DFT results

Mn3Zn9Si (P63/mmc) was studied in PBE, where its largest spin moment on one atom equals 2.440 μB.

Within PBE+U, triclinic Ga4Ni3B3O15 (P1) is found to have a largest spin moment on one atom of 1.820 μB.

A nanosheet of NiPO3 was studied in r2SCAN (remark: not the ground state), where its largest spin moment on one atom equals 1.657 μB.

Within PBE+U, triclinic ZnNi6O8 (P-1) is found to have a largest spin moment on one atom of 1.730 μB.

Within PBE+U, monoclinic CoK2Se2O6 (C2/m) is found to have a largest spin moment on one atom of 2.740 μB.

huebnerite manganese tungsten oxide ((100)-plane biaxial strain: +4.5%) was studied in PBE, where its largest spin moment on one atom equals 4.466 μB. Experimentally, unstrained MnWO4 (P2/c) has an ordered moment of 4.42 μB (for Mn).

FeCl2 (Pnn2) was studied in optB88-vdW, where its largest spin moment on one atom equals 3.480 μB. When FeCl2 (hexagonal, R-3m) is measured, the ordered moment is 4.4 μB (for Fe, neutron diffraction).

orthorhombic FeRuSr4O8 (Cmmm) was studied in PBE+U, where its largest spin moment on one atom equals 4.250 μB.

Within PBE+U, rhombohedral Cu2Mn3TeO8 (R-3m) is found to have a largest spin moment on one atom of 4.370 μB.

Within PBE+U, monoclinic CoTiGd3 (C2/m) is found to have a largest spin moment on one atom of 7.070 μB.

orthorhombic PtMnMg4 (C222) was studied in PBE, where its largest spin moment on one atom equals 3.520 μB.

monoclinic ZnMnS2 (Cm) ((001)-plane biaxial strain: +1.5%) was studied in PBE, where its largest spin moment on one atom equals 4.173 μB.

orthorhombic VTi2Ca3O9 (Cmcm) was studied in r2SCAN, where its largest spin moment on one atom equals 0.940 μB.

orthorhombic Ti2WHfO8 (Pmmm) was studied in PBEsol, where its largest spin moment on one atom equals 0.361 μB.

orthorhombic MnAlSr2O5F (Pmmm) was studied in PBE (remark: not the ground state), where its largest spin moment on one atom equals 2.353 μB.

MnHfO2Br2 (Pmm2) (+2.4% uniaxial strain along [010]) was studied in rev-vdW-DF2, where its largest spin moment on one atom equals 4.352 μB, its energy relative to the unstrained cell equals 4.833 meV/atom and its uniaxial stress, positive in tension equals 3.245 GPa.

monoclinic Cr2Tl2Na4O7 (P2/c) was studied in PBE+U, where its largest spin moment on one atom equals 1.990 μB.

TiCl2 (P-3m1) (at 0.5 GPa) was studied in HSE06, where its largest spin moment on one atom equals 0.155 μB.

monoclinic CoTlKO2 (C2/c) was studied in r2SCAN, where its largest spin moment on one atom equals 2.540 μB.

CsCuVN2 (P-4m2) was studied in PBEsol (remark: doubtful), where its largest spin moment on one atom equals 0.341 μB.

Pb2FeNbO6 (P4/mmm) (+1.6% biaxial strain in the (001) plane) was studied in HSEsol, where its largest spin moment on one atom equals 4.252 μB. When unstrained PbFe0.5Nb0.5O3 (alloy, rhombohedral perovskite, R3) is measured, the ordered moment is 2.55 μB (polycrystal, for Fe, 4.2 K, neutron diffraction).

Within WC, rhombohedral MnCd4S5 (R3m) is found to have a largest spin moment on one atom of 4.598 μB.

Within r2SCAN, monoclinic V2Y3Lu2O12 (C2/m) is found to have a largest spin moment on one atom of 0.520 μB.

Within PBEsol, tetragonal MnBaSb2 (I4/mmm) is found to have a largest spin moment on one atom of 3.610 μB. In experiments on MnBaSb2 (I4/mmm), the ordered moment is 3.95 μB (for Mn, at 4 K, by neutron diffraction, on a single crystal).